Computed values

formula  space group  system  observed  method  remark  result
Cu2SeSO8  Amm2  -  -  GGA-PBE  doubtful: it includes the strain energy of another functional's geometry  ΔE_f -0.71 eV/atom
ZrS2  Pnma  -  ZrS2 (phase not stated): band gap = 1.7 eV (bulk)  HSE06@PBE  -  calculated bandgap energy 1.33 eV
scotlandite (PbSO3)  -  -  -  HSE06@PBE  -  calculated bandgap energy 4.37 eV
HfZr3O8  P-4m2, tetragonal  substitutional Nb impurity at the Zr site (Nb_Zr) (site 2 of 2), 1 out of 12  -  GGA-PBEsol  -  substitution energy E_sub 3.37 eV
CdCl2  R-3m, rhombohedral  isolated sheet, 3-layer  -  PBE0@PBE  -  E_vac − E_CBM 3.61 eV
InGaSeTe  P3m1, trigonal  isolated sheet, 4-layer  -  HSE06@PBE  -  calculated bandgap energy 0.84 eV
ZrMoSe2Te2  Pm  sheet, 1 layer  -  LDA  doubtful: it includes the strain energy of another functional's geometry  ΔE_f -0.63 eV/atom
β-GaAlO3  -  -  -  GGA-PBEsol  -  unit-cell parameter a 12.02 Å; lattice parameter b 2.963 Å; c lattice constant 5.728 Å; D_calc 4.859 g/cm^3; average nearest-neighbor distance ⟨d_NN⟩ 1.847 Å; interaxial angle β in the conventional cell 104.2 °
Bi2InSbTe6  Cm  -  -  rSCAN  doubtful: it includes the strain energy of another functional's geometry  ΔE_f -0.23 eV/atom
trirutile-type MgTa2O6(001) surface  -  t_film = 13.8 Å  MgTa2O6 (P42/mnm): optical gap = 4.28 eV (at an unstated temperature, from the absorption edge in transmission, on a single crystal)  HSE06@PBE  -  calculated E_g (direct) 4.687 eV
AgCuO4  Imma  (110) surface, 4.1 Å film  -  GGA-PBEsol  -  density of states N(E) averaged over approximately E_F ± 0.2 eV 0.990 states/eV per atom
CuAu-ordered Ga2PAs  -  substitutional Si impurity at the As site (Si_As), 1 out of 8  -  r²SCAN  -  unit-cell parameter a 3.924 Å; c lattice constant 5.561 Å; mean distance between the dopant and its 4 nearest neighbours 2.372 Å; relative variation of the volume per atom -0.226 %
PbSiGe2  R3m, rhombohedral  substitutional Ga impurity at the Pb site (Ga_Pb), 25% Ga-doped  -  GGA-PBE  -  unit-cell parameter a 4.147 Å; c lattice constant 20.91 Å; mean distance between the dopant and its 4 nearest neighbours 2.498 Å; relative variation of the volume per atom -4.691 %
MgSiO3(100) surface  C2/m, monoclinic  t_film = 12.6 Å  -  MACE-MPA-0 (machine-learned potential)  -  surface formation energy 0.20 J m-2
In2AlP2Sb  P3m1, trigonal  substitutional Te impurity at the P site (Te_P) (next to 1 Al and 3 In), 1 out of 8  -  GGA-PBEsol  -  substitution energy E_sub 0.81 eV
Ga5BAs6  Pmm2, orthorhombic  neutral vacant Ga site (Va_Ga) (site 2 of 3), 24-atom simulation cell  -  GGA-PBEsol  -  average displacement of first-nearest-neighbor atoms away from the defect site -0.264 Å; displacement d_max of the most displaced host atom 0.333 Å
1T-HfSe2  -  substitutional Ta impurity at the Hf site (Ta_Hf), 1 out of 9  -  LDA  doubtful  total spin moment m_s of the cell 0.003 Bohr magnetons; max. atomic spin moment m_s 0.000 Bohr magnetons
WMoS4  Pmmn, orthorhombic  isolated sheet, 1 monolayer  bulk WMoS4 (alloy, P63/mmc): smallest direct gap = 1.85 eV (photoluminescence)  PBE+D3(BJ)  -  calculated E_g (direct) 1.794 eV
Hg4Te3Se  P-43m  -  -  GGA-PBE  -  B_0 36 GPa
NbRuCuAl  Pmmm, orthorhombic  -  -  r²SCAN  -  density of states N(E) averaged over approximately E_F ± 0.4 eV 0.487 states/eV per atom
TaWMoS6  Cm, monoclinic  -  -  PBE+D3(BJ)  -  density of states N(E) averaged over approximately E_F ± 0.2 eV 0.323 states/eV per atom
YAl2Ge2(11-20) surface  P-3m1, trigonal  t_film = 4.2 Å  -  LDA  -  density of states N(E) averaged over approximately E_F ± 0.2 eV 0.474 states/eV per atom
WMoTe4  C2/m  -  -  HSE06@PBE  -  calculated bandgap energy 1.16 eV
Si3C  P3m1, trigonal  -  -  GGA-PBE  -  density of states N(E) averaged over approximately E_F ± 0.2 eV 0.215 states/eV per atom; ⟨v_F⟩ 4.912 10⁵ m/s